First-principles data

compound; space group; system; method; V/N [Å3/atom]; measured
SiC; Pmma; -; r2SCAN+D3(BJ); 10.5; SiC (27-layer polytype, R3m): volume = 10.34 Å³/atom (diffraction)
Ta5WC6; Cmmm; -0.5% uniaxial strain along [001]; PET-OMAD-S (machine-learned potential); 10.8; -
RbSn2N3O12; R-3; -; MACE-MPA-0 (machine-learned potential); 11.9; -
Cu; -; -; LDA; 10.9; volume = 11.81 Å³/atom (diffraction)